DFT results

Within r2SCAN+D4, GeB2O3F2 (P31m) is found to have a volume of 9.7 Å³/atom.

Rb2NaTlTe4 (P-6m2) was studied in r2SCAN+rVV10, where its volume equals 41.6 Å³/atom.

Within r2SCAN meta-GGA, NbRuP (Pnma) is found to have a volume of 14.1 Å³/atom.

Within DFT (PBE), SrSiF6 (F-43m) is found to have a volume of 14.4 Å³/atom.

NaHg4Sb3 (R-3m) was studied in DFT (PBE), where its volume equals 32.0 Å³/atom.

Within r2SCAN+D4, MoO2(OH)2 (Fmm2) is found to have a volume of 10.6 Å³/atom.

LiCa4MnRu2O12 (P21/c) was studied in r2SCAN+U, where its volume equals 11.0 Å³/atom.

Within r2SCAN meta-GGA, MgCoRuSn (F-43m) is found to have a volume of 15.0 Å³/atom.

Within DFT (PBE), BaAgP (P63/mmc) is found to have a volume of 26.5 Å³/atom. Measurements on BaAgP (P63/mmc) find a volume of 25.76 Å³/atom (diffraction).

YbZnGe (P63/mmc) was studied in r2SCAN meta-GGA, where its volume equals 20.2 Å³/atom.

Cr2MoO6 (P21212) was studied in r2SCAN+U, where its volume equals 10.2 Å³/atom.

Within DFT (PBE), Tl2PdCl6 (Fm-3m) is found to have a volume of 28.1 Å³/atom.

Ba2CuPdO4 (P21/m) was studied in r2SCAN meta-GGA, where its volume equals 16.9 Å³/atom.

Within r2SCAN meta-GGA, Pd2PbBi (Cmc21) is found to have a volume of 21.2 Å³/atom.

CsPrZnTe3 (Cmcm) was studied in r2SCAN meta-GGA, where its volume equals 39.0 Å³/atom. Experiment gives it a volume of 37.15 Å³/atom (153 K, diffraction).

Within r2SCAN meta-GGA, LiTa3H8 (Pm-3m) is found to have a volume of 7.4 Å³/atom.

Within HSE06 hybrid DFT, NaFeIr2O8 (P2/c) is found to have a volume of 11.6 Å³/atom.

Within r2SCAN+U, Ba3MnTc2O9 (R-3m) is found to have a volume of 13.9 Å³/atom.

Within r2SCAN meta-GGA, BaPa2VN5 (Immm) is found to have a volume of 14.4 Å³/atom.

rock-salt MnO (Fm-3m) was studied in HSE06 hybrid DFT, where its volume equals 10.8 Å³/atom. Experiment gives it a volume of 10.97 Å³/atom (diffraction).

V4Ni5Sb5 (I-4) was studied in r2SCAN meta-GGA, where its volume equals 17.7 Å³/atom.

Within DFT (PBE), Na3SbO4 (P2/c) is found to have a volume of 12.8 Å³/atom. When Na3SbO4 (P2/c) is measured, the volume is 12.21 Å³/atom (diffraction).

Within DFT (PBE), Zr2CuZn3 (P6/mmm) is found to have a volume of 16.9 Å³/atom.

Within r2SCAN+rVV10, RbOH·H2O (Cmc21) is found to have a volume of 11.4 Å³/atom.